Simulation summary

DFT-PBEsol run on HfZrTiN₃ [Imm2, no. 44], [100] axis strained uniaxially by +1.5% finished: average volume per atom = 11 Å^3/atom
BLYP run on ordered Cd₀.₈Zn₀.₂Se₀.₂S₀.₈ [Cm, no. 8], [010] axis strained uniaxially by -2.4% finished: average volume per atom = 26 Å^3/atom
EAM (force field) run on NiAl₅ [R3̄c, no. 167] finished: average volume per atom = 15 Å^3/atom
DFT-r2SCAN run on yttrium orthoferrite [P6₃/mmc, no. 194] (remark: not the ground state) finished: average volume per atom = 13 Å^3/atom [measured: YFeO3 (Pnma): volume = 11.19 Å³/atom (diffraction)]
MACE-MPA-0 (machine-learned potential) run on ordered Cd₀.₅Zn₀.₅Al₂O₄ [F4̄3m, no. 216], [110] axis strained uniaxially by +1.5% finished: average volume per atom = 10 Å^3/atom
DFT-PBEsol run on Ag6ZnSn [Pmm2] finished: average volume per atom = 17 Å^3/atom
RPBE run on RuCo₂Si₆ [I4/mmm, no. 139] finished: average volume per atom = 14 Å^3/atom
DFT-PBEsol run on MoSiC2 [P3m1] finished: average volume per atom = 11 Å^3/atom
DFT (LDA) run on rock-salt ScS [Fm-3m] finished: average volume per atom = 17 Å^3/atom [measured: volume = 17.23 Å³/atom (diffraction)]
DFT-PBEsol run on Cu₂WO₄ [Fd3̄m, no. 227] finished: average volume per atom = 11 Å^3/atom [measured: Cu2WO4 (P1): volume = 12.58 Å³/atom (diffraction)]
PET-OMat-S (machine-learned potential) run on ZrNb₂MoN₄ [Cm, no. 8], +1% equibiaxial strain in (100) finished: average volume per atom = 11 Å^3/atom
DFT-PBE run on In₅GaAs₆ [Pm, no. 6], -1.5% equibiaxial strain in (010) finished: average volume per atom = 28 Å^3/atom